First-principles data

We ran DFT (PBE) on wurtzite CdTe (P63mc) and found that its computed band gap is 0.92 eV. As measured, CdTe (P63mc) has a band gap of 1.47 eV (film, UV-Vis absorption).

When CsPbCl2Br (P4/mmm) is calculated with DFT (PBEsol), the computed band gap is 1.53 eV. Measurements on CsPbCl2Br (alloy, Pnma) find a band gap of 2.88 eV.

We ran PBE+D3(BJ) on a slab model of the (0001) surface of K (thickness ~8 Å, Na replacing the outermost K atoms) and found that its computed band gap is 0.00 eV.

When YGaAlN$_3$ (P2$_1$, #4) is calculated with DFT-LDA, the computed band gap is 2.31 eV.

We ran DFT (PBE) on TaNbO5 (C2/m) and found that its computed band gap is 1.83 eV.

When a two-dimensional crystal of Ga$_3$SeS$_2$ (C2/m, #12) (1L) is calculated with HSE06@PBE, the computed band gap is 3.10 eV.

We ran DFT (PBE) on the (110) facet of half-Heusler TiPtGe (slab thickness = 8.5 Å) and found that its computed band gap is 0.00 eV.

We ran B3LYP on wurtzite InN (P63mc) and found that its computed band gap is 0.92 eV. When it is measured, the band gap is 0.7 eV (photoluminescence).

We ran MS2 on the (110) facet of GaP (slab thickness = 11.5 Å) and found that its computed band gap is 1.32 eV. Experimentally, bulk GaP (cubic, F-43m) has a band gap of 2.26 eV (300 K).

When the (010) facet of Al$_3$PAs$_2$ (Imm2, #44) (slab thickness = 6.0 Å) is calculated with HSE06@PBE, the computed band gap is 1.15 eV.

We ran DFT (PBE) on AlInPAs (Pm, #6) and found that its computed band gap is 0.88 eV.

When a sheet of BP (P63/mmc) (1 layer) is calculated with HSE06 hybrid DFT, the computed band gap is 1.36 eV. Measurements on bulk BP (F-43m) find a band gap of 2.2 eV (powder, optical spectroscopy).